PET-MAD-S 1.6 (machine-learned potential) gives Nb2AuCuSi4 (P-4m2) an elastic constant C44 of 83.75 GPa.
Experimentally, ZrN (Fm-3m) has a C44 of 138 GPa (295 K, neutron scattering), a Poisson's ratio of 0.25 and a Debye temperature of 515 K (B1, calorimetric, computed per mole of metal atoms only, low-temperature specific heat). DFT (PBEsol) predicts that rock-salt ZrN (Fm-3m) has an elastic constant C44 of 124.8 GPa, a Poisson's ratio (Hill average) of 0.249, a longitudinal speed of sound in a polycrystal of 8.118 km/s, a transverse speed of sound in a polycrystal of 4.693 km/s and an elastic Debye temperature of 681.0 K.
PET-OMat-S (machine-learned potential) gives ordered Cd₀.₅Hg₀.₅S (P4̄m2) an elastic constant C44 of 25.39 GPa.
MACE-MPA-0 (machine-learned potential) predicts that GeSi5C5Sn (P3m1) has an elastic constant C44 of 71.67 GPa, a Poisson's ratio (Hill average) of 0.278, a Vickers hardness (empirical estimate) of 11.29 GPa, a longitudinal speed of sound in a polycrystal of 7.557 km/s, a transverse speed of sound in a polycrystal of 4.191 km/s and an elastic Debye temperature of 595.1 K.